DFT results

MACE-MPA-0 (machine-learned potential) predicts that MnFeNi2 (#47) has a mean atomic volume of 11.6 Å^3/atom.

PW91+U predicts that Sr2ZrTiO6 (#99) (P = 4 GPa) (remark: doubtful) has a reciprocal of the direction-averaged inverse hole effective mass of 1.276 m_0.

SevenNet-0+D3(BJ) (machine-learned potential) gives wurtzite magnesium telluride (#186) (-2.4% isotropic strain within the (0001) plane) a mean atomic volume of 32.2 Å^3/atom. In the lab, unstrained MgTe (P63mc) shows a volume of 32.42 Å³/atom (diffraction).

LDA predicts that a 2D form of Ga3P2N has a theoretical minimum direct energy gap of 1.148 eV.

revPBE+D3(BJ) gives In2AsP (#115) (uniaxial strain ∥ [001]: +2%) a theoretical Eg of 0.00 eV.

GFN1-xTB (tight binding) gives TiSi3C4 (#115) a C13 of 133.3 GPa, a C33 of 259.0 GPa, a C44 of 83.76 GPa, a Poisson's ratio (Hill) of 0.299, a vL (polycrystal) of 9.513 km/s and an aggregate shear-wave velocity VS of 5.092 km/s.

MACE-MPA-0 (machine-learned potential) gives Si5CGe4 (#44) (+1.5% isotropic strain within the (001) plane) a mean atomic volume of 19.5 Å^3/atom.

r2SCAN gives Al6N5P (Cm) (remark: doubtful: it includes the strain energy of another functional's geometry) a formation enthalpy of -1.32 eV/atom.

PET-OMAD-S+D3(BJ) (machine-learned potential) predicts that Ag2Al2SSe3 (#156) has a formation enthalpy of -0.34 eV/atom.

HSE06 predicts that Tl8C4Te2SeS (R3m) (+1% biaxial strain in the (11-20) plane) has a theoretical minimum direct energy gap of 0.187 eV.

HSE06@PBE gives In2AlP3 (#156) a theoretical Eg of 1.97 eV.

PBEsol gives In3P2As (P3m1) (remark: without LO-TO splitting) an ω_max(Γ) of 321 cm-1.

PBEsol gives LiCu2F5 (#63) (uniaxial strain ∥ [001]: +2.4%) a theoretical Eg of 0.00 eV.

PBEsol gives InAlN2 (#156) (uniaxial strain ∥ [0001]: +0.5%) a theoretical Eg of 0.89 eV. In experiments on Al0.5In0.5N (alloy, wurtzite, P63mc), the optical gap is 2.56 eV (film, sputtered on sapphire, degenerate n-type 10^20-10^21 cm-3, Burstein-Moss shifted).

PBEsol predicts that CoZnO2 (#8) (-3% isotropic strain within the (001) plane) has a theoretical Eg of 0.00 eV.

LDA gives BeCd4Se2Te3 (#8) (uniaxial strain ∥ [001]: -2%) a theoretical Eg of 0.49 eV.

LDA predicts that SnSi5Ge6 (#6) (uniaxial strain ∥ [100]: -1.6%) (remark: doubtful: the gap is so narrow that the bands may be inverted) has a conduction-band effective mass of 0.26 m_0.

PET-OMat-S (machine-learned potential) predicts that NbNiSi (F-43m) has a mean atomic volume of 15.2 Å^3/atom.

PBE0 gives anatase HfO2 (I41/amd) a theoretical minimum direct energy gap of 7.063 eV. When HfO2 (monoclinic, P21/c) is measured, the smallest direct gap is 5.61 eV (powder, 300 K, diffuse reflectance).

HSE06@PBE gives InGa3Al2As6 (#5) (sheared by +5.4% between the [001] and [010] axes) a theoretical minimum direct energy gap of 0.923 eV.

PBEsol predicts that WTeCrMoS12 (#75) (remark: doubtful: the smearing may have much effect on the result) has a theoretical Eg of 0.15 eV.

vdW-DF-C09 gives Y2Al5BN8 (#156) (P = 3 GPa) a theoretical minimum direct energy gap of 2.368 eV.

PET-OMAD-S (machine-learned potential) predicts that BeHg2Cd2Te5 (#160) has a formation enthalpy of -0.22 eV/atom.

CHGNet 0.3.0 (machine-learned potential) predicts that pyrochlore cadmium pyrotantalate (-1.5% isotropic strain within the (001) plane) has a strain energy of 4.687 meV atom⁻¹ and an average in-plane stress (tensile positive) of -3.777 GPa.